{"formula": "3R-MoSe2", "case": "under biaxial strain of -3% in the (0001) plane, other dimensions fixed", "xc": "PBE+D3(BJ)", "remark": "without LO-TO splitting", "highest phonon wavenumber at q = 0 (without LO–TO splitting) [cm-1]": 355, "experimental value": "MoSe2 (bilayer, P63/mmc): highest zone-centre phonon 354 cm⁻¹ (few layers, 2 layers, 4 K, near-resonant Raman)"}
{"formula": "HfLi8O6", "sg": "R-3", "case": "under biaxial strain of +2% in the (0001) plane, other dimensions fixed", "xc": "DFT (PBE)", "directionally averaged hole effective mass (harmonic mean) [m_e]": 1.248, "strain energy per atom [meV atom⁻¹]": 4.435, "average in-plane normal stress (+ tensile, − compressive) [GPa]": 4.338}
{"formula": "MnFe2", "sg": "Fmmm", "case": "+4.5% shear strain between [001] and [100]", "xc": "DFT (PBE)", "electronic DOS in a window of about ±0.2 eV centered on the Fermi energy [states/eV per atom]": 1.175, "Fermi-surface average of v_F [10⁵ m/s]": 2.934, "near-E_F spin polarization [%]": 49.20, "largest single-site spin moment (m_max) [μ_B]": 2.151, "strain energy per atom [meV atom⁻¹]": 9.931, "shear stress σ_s [GPa]": 6.235}
{"formula": "MgZnSi2O6", "sg": "R3", "xc": "SevenNet-l3i5 (machine-learned potential)", "C44 [GPa]": 58.39, "ν_VRH": 0.288, "polycrystalline longitudinal elastic wave velocity v_l [km/s]": 8.390, "polycrystalline shear wave velocity [km/s]": 4.576, "θ_D from elastic constants [K]": 725.5}
{"formula": "Co3Ta", "sg": "R-3m", "xc": "DFT (PBEsol)", "electronic DOS in a window of about ±0.4 eV centered on the Fermi energy [states/eV per atom]": 1.083}
{"formula": "GeSb2Te4", "sg": "I-4m2", "xc": "rev-vdW-DF2", "density [g/cm3]": 6.167, "average nearest-neighbor distance [Å]": 3.005, "unit cell dimension a [Å]": 6.087, "c [Å]": 12.01, "smallest separation between any germanium atom and another atom [Å]": 2.953, "experimental value": "GeSb2Te4 (stable, layered, R-3m): density 6.467 g/cm³ (calculated from lattice parameters)"}
{"formula": "WTa", "sg": "Cmmm", "xc": "DFT (LDA)", "E_f [eV/atom]": -0.08}
{"formula": "cubic AlP", "xc": "hybrid DFT (HSE06)", "computed bandgap energy [eV]": 2.41, "experimental value": "band gap 2.5 eV"}
{"formula": "Pb2CGe", "sg": "P3m1", "xc": "rev-vdW-DF2", "electronic DOS in a window of about ±0.2 eV centered on the Fermi energy [states/eV per atom]": 0.308}
{"formula": "ordered W0.75Mo0.25SeTe", "sg": "Pmm2", "case": "ε_[001] = -1%, uniaxial", "xc": "PET-OMat-S+D3(BJ) (machine-learned potential)", "strain energy per atom [meV atom⁻¹]": 0.847, "uniaxial stress (tension positive) [GPa]": -1.271}
{"formula": "NbW2VS8", "sg": "Pmm2", "case": "+1.6% equibiaxial strain in (010)", "xc": "r2SCAN+D3(BJ)-ATM", "magnetic moment [Bohr magnetons per atom]": 0.15}
{"formula": "hcp Rh", "case": "P = 6 GPa", "xc": "MEAM (force field)", "cell volume per atom [Å³ per atom]": 13.4, "experimental value": "Rh (Fm-3m) at ambient pressure: volume 13.75 Å³/atom (diffraction)"}
{"formula": "Heusler MnRh2Sn", "sg": "Fm-3m", "xc": "DFT (PBE)", "electronic DOS in a window of about ±0.2 eV centered on the Fermi energy [states/eV per atom]": 0.482, "Fermi-surface average of v_F [10⁵ m/s]": 4.235, "near-E_F spin polarization [%]": 13.06, "largest single-site spin moment (m_max) [μ_B]": 3.802, "Drude plasma energy ħω_p averaged over directions [eV]": 4.464, "directionally averaged resistivity–mean free path product [10⁻¹⁶ Ω m²]": 13.82}
{"formula": "In4As3P", "sg": "P-43m", "xc": "PET-OMat-S+D3(BJ) (machine-learned potential)", "E_f [eV/atom]": -0.17}
{"formula": "ZrCl4", "sg": "P2/c", "xc": "PBE0@PBE", "computed direct band gap [eV]": 5.971}
{"formula": "PbTiSr2O6", "sg": "P4/mmm", "xc": "DFT (PBEsol)", "cell volume per atom [Å³ per atom]": 13.5}
{"formula": "ZnPbS2", "sg": "R-3m", "xc": "PET-MAD-S 1.6 (machine-learned potential)", "lowest zone-center optical phonon frequency (negative if imaginary) [cm-1]": -30.43}
{"formula": "CsRbSnBrI5", "sg": "Imm2", "xc": "DFT (r2SCAN)", "E_f [eV/atom]": -1.25}
{"formula": "MoHfN2", "sg": "Imm2", "case": "ε_[100] = -1%, uniaxial", "xc": "PET-OMat-S (machine-learned potential)", "cell volume per atom [Å³ per atom]": 11.0}
{"formula": "Sc5InN6", "sg": "P2/m", "xc": "DFT (PBEsol)", "unit cell dimension a [Å]": 5.517, "b-axis length [Å]": 3.190, "c [Å]": 7.791, "density [g/cm3]": 5.130, "average nearest-neighbor distance [Å]": 2.227, "β angle of the conventional unit cell [°]": 90.30}
{"formula": "MgPdF4", "sg": "Cmmm", "case": "+2% biaxial strain in the (010) plane, other dimensions held", "xc": "DFT (PBE)", "average nearest-neighbor distance [Å]": 2.081, "minimum first-shell distance around F [Å]": 2.027, "longest F–X distance (X = first-shell neighbor) [Å]": 2.229}
{"formula": "V8Mn2CGe6", "sg": "P-31m", "xc": "DFT (PBE)", "cell volume per atom [Å³ per atom]": 13.0}
{"formula": "ordered SnS0.25Se0.5Te0.25", "sg": "Pm", "xc": "rev-vdW-DF2", "average distance from the Sn site to its first coordination shell [Å]": 2.771}
{"formula": "CrWO6", "sg": "P4/mmm", "case": "-1% equibiaxial strain in (001)", "xc": "DFT (PBE)", "magnetic moment [Bohr magnetons per atom]": 0.02}